DFT results

Crystal, Space group, Case, experimental value, Functional, Remark, Volume [Å³ per atom]
CsCl-type AlRu, -, -, volume 13.39 Å³/atom (diffraction), MACE-MPA-0 (machine-learned potential), -, 13.6
beryllium nickel oxide BeNiO2, No. 156, -, -, DFT-PBE, -, 8.7
TaNb intermetallic, No. 123, -, -, PET-OMat-S (machine-learned potential), -, 18.3
IrCo, R-3m, -1.6% biaxial strain in the (0001) plane, -, PET-OMat-S (machine-learned potential), -, 12.6
titanium niobium oxide Ti3NbO8, No. 10, -, -, DFT-PBE, -, 11.0
LaMnGa2 intermetallic, No. 123, (001)-plane biaxial strain: +1.2%, -, MACE-MPA-0 (machine-learned potential), -, 20.4
barium strontium iridium oxide Ba2SrIrO6, No. 225, -, "Ba2SrIrO6 (R-3m): volume 15.63 Å³/atom (298 K, diffraction)", DFT-PBE, not the ground state, 16.3
SnSi2CGe2, No. 8, -, -, DFT-PBE, -, 19.3
CaAl2Si2-type BaMg2As2, -, -, -, SCAN, -, 27.1
GeSi5, No. 119, -, -, DFT (r2SCAN), -, 20.5
zirconium tantalum selenide ZrTaSe4, No. 164, -, -, PBE+D3(BJ), -, 22.5
NaReO4, I41/a, +3.6% biaxial strain in the (001) plane, -, MACE-MPA-0 (machine-learned potential), -, 16.0
LaGdO3, P3m1, +1% biaxial strain in the (0001) plane, -, MACE-MPA-0 (machine-learned potential), -, 15.7
RuCoNiSi6, Imm2, -, -, DFT-PBEsol, -, 13.4
scheelite-type AgReO4, -, -, "volume 14.18 Å³/atom (297 K, diffraction)", DFT-PBE, -, 15.0
copper indium aluminum oxide CuIn2Al3O8, No. 8, (001)-plane biaxial strain: +1.6%, -, DFT-PBE, -, 11.6
gallium telluride Ga7Te10, No. 155, -1.2% uniaxial strain parallel to [1-100], unstrained Ga7Te10 (R32): volume 31.10 Å³/atom (diffraction), MACE-MPA-0 (machine-learned potential), -, 33.3
HfSn3O8, Cmmm, -, -, SevenNet-l3i5 (machine-learned potential), -, 12.7
magnesium scandium niobium oxide Mg2ScNbO6, No. 123, -, -, DFT (r2SCAN), -, 12.5
CdPbSi2O7, No. 5, -, -, SevenNet-0 (machine-learned potential), -, 13.1
CaCu5 intermetallic, No. 191, -, -, SCAN, -, 14.5
cubic PbZrO3, -, -, "PbZrO3 (Pbam): volume 14.27 Å³/atom (100 K, diffraction)", WC, -, 14.1
zirconium platinum sulfide ZrPtS4, No. 10, (100)-plane biaxial strain: -0.75%, -, PET-OMAD-S+D3(BJ) (machine-learned potential), -, 18.2
tetragonal SrRuO3, No. 140, -, SrRuO3 (Pnma): volume 12.08 Å³/atom (diffraction), DFT-PBEsol, -, 11.9
Sb4SeTe5, No. 8, -, -, vdW-DF-C09, -, 31.4
Li2InSn intermetallic, No. 225, -, -, PET-OMAD-S (machine-learned potential), -, 19.0
3C-SiC, -, -, volume 10.35 Å³/atom (diffraction), DFT-PBE, -, 10.7
Ge5C3, P-43m, -, -, GFN1-xTB (tight binding), -, 15.3
AlB2As3, No. 187, at 1 gigapascals, -, PBE+D3(BJ), -, 17.1
Hf2NO, No. 166, -, -, SevenNet-0 (machine-learned potential), -, 11.5
α-Si3N4, -, -, volume 10.49 Å³/atom (diffraction), DFT-PBEsol, -, 10.5
indium aluminum antimonide InAlSb2, No. 156, "P3m1 configuration, 33% heteroatomic pairs", -, PET-MAD-S 1.6 (machine-learned potential), -, 32.1